DFT results

Task: estimate the PBEsol result for In4BAs3Sb2 in No. 160 (+1.5% (11-20) biaxial strain, out-of-plane dimension fixed).
Answer: E(ε) − E(0) 4.878 meV/atom and mean in-plane normal stress in the tension-positive convention 1.914 GPa

Q: What does SevenNet-0 (machine-learned potential) give for IrCu in No. 141?
A: The formation energy from the elements is 0.19 eV/atom.

Experiment gives V2O5 (Pmmn) a volume of 12.91 Å³/atom (diffraction).
Q: What does rVV10 give for α-V2O5 in Pmmn?
A: The cell volume per atom is 12.9 Å³/atom.

Task: estimate the HSE06 result for Ca2LaYAl4Si4 in No. 12.
Answer: DOS near EF (about ±0.4 eV) 0.329 states/eV per atom